Crystal  Symmetry  Case  Method  Remark  Result  experimental value
HfZrTi2S8  P3m1  neutral Zr-on-Ti antisite (site 2 of 2), 36-atom cell, from the pure elements  PBE+D3(BJ)  -  formation energy -0.88 eV  -
(0001) rhombohedral Fe2S3 surface  R-3c  9.1 Å film  DFT (LDA)  doubtful  work function 5.14 eV  -
rhombohedral Bi2Te3  R-3m  -  PBE+D3(BJ)  -  lattice constant a 4.379 Å; lattice constant c 30.18 Å; density 7.957 g/cm³; mean distance to the nearest neighbour 3.100 Å; mean spacing of the layers 10.06 Å  a = 4.38, c = 30.45 Å (tetradymite, 298 K), density = 7.73 g/cm³ (298 K)
(101) fct CoPt surface  -  10.9 Å film  DFT-PBE  -  work function 5.16 eV  -
InN2Sc  -  (11-20) film, about 7 Å thick, with Y for the outermost Sc  DFT-r2SCAN  -  ionization potential 4.25 eV  -
trigonal HfN3VZr  P3m1  Ti_Zr defect, 1 in 4  DFT-PBEsol  -  spin polarisation near the Fermi level 1.78 %; net spin moment of the cell 0.382 μB; largest spin moment on one atom 0.639 μB  -
CoSi  -  (110) film, about 10 Å thick, with Ni for the outermost Co  DFT-PBE  -  mean distance to the nearest neighbour 2.385 Å; height between the outermost atoms 8.075 Å; distance from a replaced site to the nearest atom of the rest of the film 2.363 Å  -
monoclinic GePt2Si  P21/m  Ga_Si defect, 1 in 8  DFT-PBEsol  -  substitution energy -0.20 eV  -
rhombohedral Li2NbO6Sb  R-3  -  MACE-MPA-0+D3(BJ) (machine-learned potential)  -  formation energy -2.29 eV/atom  -
(010) monoclinic Al5As3PSb surface  Cm  4.1 Å film  r2SCAN+D3(BJ)  doubtful: it includes the strain energy of another functional's geometry  surface energy 0.77 J/m2  -
(001) tetragonal GeMgMn surface  P4/nmm  19.3 Å film  DFT-PBE  -  work function 3.03 eV  -
(110) tetragonal BaO2Sr surface  P4/mmm  10.9 Å film  PBE+D4  -  electron affinity 1.12 eV  -
(110) zinc-blende GaP surface  -  7.8 Å film  HSE06@PBE  -  calculated band gap 2.01 eV  bulk GaP (F-43m): band gap = 2.24 eV (300 K)
chalcopyrite AgGaS2  I-42d  -  PET-MAD-S 1.6 (machine-learned potential)  -  volume 21.5 Å³/atom  volume = 21.30 Å³/atom (diffraction)
trigonal Ni2Pt  P-3m1  -  DFT-PBE  -  lattice constant a 2.662 Å; lattice constant c 6.265 Å  -
(010) orthorhombic GeO4Si surface  Cmmm  15.3 Å film  r2SCAN+D3(BJ)  -  electron affinity 4.89 eV  -
CrAu4  I4/m  -  DFT-PBE  -  lattice constant a 6.523 Å; lattice constant c 4.086 Å; density 16.04 g/cm³; mean distance to the nearest neighbour 2.878 Å; shortest distance between two atoms 2.875 Å  -
orthorhombic Cs2F3H3Mn  Fmm2  -  revPBE  doubtful: it includes the strain energy of another functional's geometry  formation energy -1.34 eV/atom  -
(001) orthorhombic LaMnSi2 surface  Cmcm  8.0 Å film  PET-OMat-S (machine-learned potential)  -  surface energy 1.28 J/m2  -
(110) B2 MnRh surface  -  8.5 Å film  DFT-PBEsol  -  density of states within about 0.2 eV of the Fermi level 1.067 states/eV per atom; spin polarisation near the Fermi level 39.32 %; largest spin moment on one atom 3.710 μB  -
(010) monoclinic Al6NbTa surface  C2/m  7.7 Å film  DFT-PBEsol  -  calculated band gap 0.00 eV  -
rhombohedral S2SeZn3  R3m  neutral V_S defect (site 1 of 2), 24-atom cell, from the pure elements  MACE-MPA-0 (machine-learned potential)  -  formation energy 3.71 eV  -
(110) half-Heusler PtSbY surface  -  9.2 Å film  LAK  -  work function 3.59 eV  -
Cu2S  P43212  (001) surface, 10.4 Å film  PBEsol+D3(BJ)  -  ionization potential 4.64 eV  -
monoclinic LuNbO8ScTa  P2  -  DFT-PBE  doubtful: it includes the strain energy of another functional's geometry  formation energy -3.13 eV/atom  -
orthorhombic AlCdIn2Ni4Zr2  Amm2  -  DFT-PBE  doubtful: it includes the strain energy of another functional's geometry  formation energy -0.27 eV/atom  -
monoclinic CoMoPtRuSi8  P2/m  -  DFT (LDA)  -  density of states within about 0.4 eV of the Fermi level 0.402 states/eV per atom  -
Hf2S3Se  Cm  sheet, 1 layer  r2SCAN+rVV10  -  electron effective mass 0.41 m_e  -
rhombohedral GaIn3S6  R3  Hg_In defect (site 3 of 3), 1 in 9  DFT (LDA)  doubtful: it includes the strain energy of another functional's geometry  substitution energy 2.19 eV  -
LiTi3Se6  P-3m1  neutral N interstitial, 30-atom cell, from the pure elements  PET-OMAD-S (machine-learned potential)  doubtful: it includes the strain energy of another functional's geometry  formation energy 0.55 eV  -
tetragonal GeS2SiZr2  P-4m2  -  DFT-PBE  -  calculated gap between filled and empty levels 0.000 eV  -
(11-20) rhombohedral Cd5S2SeTe2 surface  R3m  6.5 Å film  LAK  doubtful: it includes the strain energy of another functional's geometry  surface energy 0.34 J/m2  -